DFT results

* BaMnWO6 (P312), -1% [11-20] uniaxial strain: DFT-r2SCAN volume per atom 14 Å3/atom
* BeMgSe2 (P-4m2): DFT-PBEsol calculated band gap 2.7 eV
* Heusler NbRu2Al: PET-MAD-S 1.6 (machine-learned potential) ΔEf -0.8 eV/atom
* CaYSeS (R3m): BLYP mean density of states in a window of roughly ±0.2 eV centred on EF 0.402 states/eV per atom, Fermi velocity averaged over the Fermi surface 5.490 10⁵ m/s
* BaSrGe (F-43m): DFT-PBEsol (remark: without LO-TO splitting) highest optical phonon frequency at Γ 114 1/cm
* BaPt2Zn3 (P6/mmm): r²SCAN+D3(BJ) mean density of states in a window of roughly ±0.2 eV centred on EF 0.355 states/eV per atom
* LiTaRuPb (F-43m): rMS-RPBEl electron band mass 0.48 m₀
* Al4N2AsSb (Pmm2): DFT-HSE06 volume per atom 16 Å3/atom
* Sr2STe (R-3m): DFT-r2SCAN volume per atom 32 Å3/atom
* HfZrPb (P4/nmm), at the lattice parameters of HfZrSn: DFT-HSE06 mean density of states in a window of roughly ±0.2 eV centred on EF 0.567 states/eV per atom
* LuScV2O8 (I-4m2): DFT-r2SCAN (remark: without LO-TO splitting) highest optical phonon frequency at Γ 940 1/cm
* ilmenite-type LiNbO3 (R-3): DFT-PBEsol (remark: without LO-TO splitting) highest optical phonon frequency at Γ 774 1/cm; vs measured: highest zone-centre phonon 738 cm⁻¹ (powder, Raman scattering)